LiGaTe2 [R3m, No. 160] | r²SCAN | calculated band gap 0.0 eV; vs experiment: LiGaTe2 (I-42d): band gap 2.41 eV
In2GaSb3 [Imm2], +3.6% uniaxial strain along [100] | vdW-DF-cx (remark: doubtful: the gap is so narrow that the bands may be crossed or inverted) | calculated band gap 0.1 eV
Cs2PbSnI6 [P4/m, No. 83] | GGA-PBEsol | calculated band gap 0.7 eV; vs experiment: CsPb0.5Sn0.5I3 (alloy, Pnma): band gap 1.34 eV (film, optical absorption)
Pd5CoGeSi2 [Amm2, No. 38] | BLYP | calculated band gap 0.0 eV